{"formula": "hexagonal close-packed ruthenium", "xc": "DFT (LDA)", "θD from elastic constants [K]": 592.3, "lab value": "Debye temperature = 600 K (hexagonal, approximate)"}
{"formula": "InAgPdMg", "sg": "F4̄3m", "xc": "DFT-PBEsol", "ρ(300 K) [μΩ cm]": 6}
{"formula": "AlGaBeTe₄", "sg": "I4̄", "case": "+1.6% biaxial strain in the (001) plane", "xc": "DFT-r2SCAN", "lowest ω_opt(Γ) (< 0 if imaginary) [cm^-1]": 73.46}
{"formula": "Ni3PdSi8", "sg": "Pm-3m", "xc": "DFT-PBEsol", "bulk modulus B0 [GPa]": 151}
{"formula": "LiTl2GaF6", "sg": "P-3m1", "xc": "DFT-r2SCAN", "remark": "doubtful", "direction-averaged hole mass mh (harmonic mean) [m_e]": 1.673}
{"formula": "Ta₃C₂", "sg": "R3̄m", "xc": "TM", "ΔHf [eV per atom]": -0.7}
{"formula": "ordered Ba₂Sb₀.₇₅As₀.₂₅", "sg": "Amm2", "xc": "r²SCAN+SOC", "ΔHf [eV per atom]": -1.1}
{"formula": "Li2Sc2STe3", "sg": "C2", "xc": "DFT-r2SCAN", "static dielectric constant ε0": 8}
{"formula": "ordered Mg₀.₇₅Zn₀.₂₅S", "sg": "R3̄m", "xc": "DFT-HSE06", "calculated minimum vertical band gap [eV]": 3.241}
{"formula": "Sn₂HfS₃Se₃", "sg": "R3", "xc": "MACE-MPA-0+D3(BJ) (machine-learned potential)", "G_VRH [GPa]": 17.72, "polycrystalline Young's modulus (Hill) [GPa]": 44.59, "elastic stiffness constant C11 [GPa]": 96.10, "elastic stiffness constant C12 [GPa]": 31.45, "elastic stiffness constant C13 [GPa]": 11.78, "elastic stiffness constant C33 [GPa]": 28.92}
{"formula": "B₄N₂PAs", "sg": "Pmm2", "xc": "DFT-HSE06", "remark": "doubtful", "direction-averaged hole mass mh (harmonic mean) [m_e]": 0.284}
{"formula": "Ag₄Ca₂Ba₂AsP₃", "sg": "Cm", "xc": "GAM", "remark": "doubtful: it includes the strain energy of another functional's geometry", "ΔHf [eV per atom]": -0.4}
{"formula": "zincite (zinc oxide)", "case": "-1% uniaxial strain along [11-20]", "xc": "Tersoff (force field)", "volume [Å³/atom]": 12, "lab value": "unstrained ZnO (P63mc): volume = 11.90 Å³/atom (293 K, diffraction)"}
{"formula": "CrCu₂S₄", "sg": "P4̄2m", "case": "+2% biaxial strain in the (001) plane, other dimensions held", "xc": "rVV10", "lowest ω_opt(Γ) (< 0 if imaginary) [cm^-1]": 89.08}
{"formula": "SrBaSi₈O₁₈", "sg": "P312", "xc": "DFT-PBEsol", "static dielectric constant ε0": 9}
{"formula": "IrCoLaGe₂", "sg": "I4̄m2", "xc": "DFT-HSE06", "lowest ω_opt(Γ) (< 0 if imaginary) [cm^-1]": 119.8}
{"formula": "InAgMgTe₃", "sg": "Cm", "xc": "DFT-r2SCAN", "lowest ω_opt(Γ) (< 0 if imaginary) [cm^-1]": 30.64}
{"formula": "ordered Sn₀.₄Si₀.₂Ge₀.₄", "sg": "Cm", "xc": "BEEF-vdW", "ΔHf [eV per atom]": 0.1}
{"formula": "Zn₃Hg₂S₂Te₃", "sg": "Imm2", "case": "+2% uniaxial strain along [100]", "xc": "DFT-r2SCAN", "unit cell dimension a [angstrom]": 4.311, "b [angstrom]": 4.266, "lattice constant c [angstrom]": 29.83, "mass per unit volume [g/cm^3]": 6.321, "average nearest-neighbor distance [angstrom]": 2.564, "shortest Te nearest-neighbour distance [angstrom]": 2.623}
{"formula": "AgScSe₂", "sg": "P3m1", "xc": "DFT-PBEsol", "lowest ω_opt(Γ) (< 0 if imaginary) [cm^-1]": 58.53, "mean electronic dielectric constant ε∞": 10.45, "long-wavelength refractive index n∞ averaged over polarisation directions": 3.233}
{"formula": "VLiSe₃", "sg": "Cm", "xc": "BEEF-vdW", "remark": "without LO-TO splitting", "highest Γ-point phonon frequency [cm^-1]": 398}
{"formula": "BaSr2Tl4O9", "sg": "R32", "xc": "DFT-PBEsol", "remark": "doubtful: the gap is so narrow that the bands may be inverted", "direction-averaged hole mass mh (harmonic mean) [m_e]": 1.460}
{"formula": "Rb2Li2CaZnSe4", "sg": "C222", "case": "+1.12% shear strain between [010] and [001]", "xc": "PET-OMat-S+D3(BJ) (machine-learned potential)", "energy difference ΔE with respect to the unstrained lattice [meV atom⁻¹]": 0.090, "shear component of the stress tensor [GPa]": 0.093}
{"formula": "RbYS2", "sg": "R-3m", "case": "on the lattice of CsYS2", "xc": "DFT-r2SCAN", "remark": "without LO-TO splitting", "highest Γ-point phonon frequency [cm^-1]": 260}